formula	space group	case	method	remark	result	observed
tetragonal Al2S2Se	No. 109	neutral sulfur vacancy, 40-site supercell	MVS	-	calculated largest Eg near the Fermi energy 2.759 eV; calculated HOMO-LUMO energy gap ΔEHL 2.759 eV	-
W2N3	P63/mmc	-	vdW-DF-C09	-	density of electronic states g(E) within roughly 0.4 eV on either side of the Fermi level 0.400 states/eV per atom	-
monoclinic Pt6PdNi8	No. 12	neutral nickel vacancy (site 1 of 3), 30-site supercell	HSE06	doubtful: the cells may be in different spin or electronic states, so their differences needn't come from the stated change	density of electronic states g(E) within roughly 0.4 eV on either side of the Fermi level 0.384 states/eV per atom; spin polarisation in the vicinity of the Fermi level -34.50 %; net spin magnetisation per cell 21.56 μ_B; largest atomic spin magnetic moment 1.347 μ_B	-
tetragonal NbRh	No. 123	-	SOGGA	-	density of electronic states g(E) within roughly 0.4 eV on either side of the Fermi level 0.856 states/eV per atom	-
tetragonal Zr4GaSi	No. 97	-	HISS	-	calculated electronic band gap 0.00 eV	-
TaMoSe4	-	sheet	SG4	-	calculated largest Eg near the Fermi energy 1.000 eV; calculated HOMO-LUMO energy gap ΔEHL 0.229 eV	-
monoclinic Ga5AlAsSb5	No. 6	germanium-on-gallium substitution (site 5 of 5), sublattice concentration 1/20	LDA	doubtful: it includes the strain energy of another functional's geometry	energy of substitution 0.87 eV	-
trigonal FeCo4Ni (11-20) surface	No. 156	thickness t = 6.1 Å	HSE06	doubtful: the cells may differ in a second way, such as a distortion that only some of them made, so their differences needn't come from the stated change	density of electronic states g(E) within roughly 0.2 eV on either side of the Fermi level 0.225 states/eV per atom; spin polarisation in the vicinity of the Fermi level -9.92 %	-
orthorhombic YTaN2O	No. 26	neutral yttrium vacancy, 40-site supercell	HSE06	-	calculated largest Eg near the Fermi energy 1.806 eV; calculated HOMO-LUMO energy gap ΔEHL 1.616 eV; net spin magnetisation per cell 1 μ_B; largest atomic spin magnetic moment 0.627 μ_B	undoped YTaN2O (alloy, Pnma): band gap 2.1 eV (diffuse reflectance)
orthorhombic B5P2AsSb2 (010) surface	No. 44	thickness t = 6.8 Å	PET-OMAD-S+D3(BJ) (machine-learned potential)	-	γ_surf 1.89 J m⁻²	-
wolframite InTaO4	-	cobalt-on-tantalum substitution, sublattice concentration 1/4	r2SCAN	-	net spin magnetisation per cell 2 μ_B; largest atomic spin magnetic moment 1.060 μ_B	-
PdAg3	P63/mmc	(10-11) surface, 10.1 Å film	optB86b-vdW	doubtful: it includes the strain energy of another functional's geometry	γ_surf 1.38 J m⁻²	-
Sc3NiAl3Si2	-	(10-10) film, ca. 11 Å thick, in the ordered crystal's own setting, outermost Sc sites occupied by Mg	mBEEF	-	density of electronic states g(E) within roughly 0.2 eV on either side of the Fermi level 0.409 states/eV per atom	-
tetragonal Fe4Co2SnSi	No. 115	copper-on-iron substitution (13-fold site), sublattice concentration 1/16	PBEsol	-	density of electronic states g(E) within roughly 0.4 eV on either side of the Fermi level 0.743 states/eV per atom; spin polarisation in the vicinity of the Fermi level -21.44 %; net spin magnetisation per cell 39.65 μ_B; largest atomic spin magnetic moment 2.768 μ_B	-
orthorhombic Fe4PtNi3	No. 51	neutral nickel vacancy (site 2 of 3), 32-atom cell, chemical potentials of the pure elements	SevenNet-l3i5 (machine-learned potential)	doubtful: it relaxed to a cell whose proportions differ from the given one's by over 8%	formation energy 1.79 eV	-
TaNb2	-	(001) film, approximately 10 Å thick, with Ni on the outermost Nb sites	HSE12	-	calculated electronic band gap 0.00 eV	-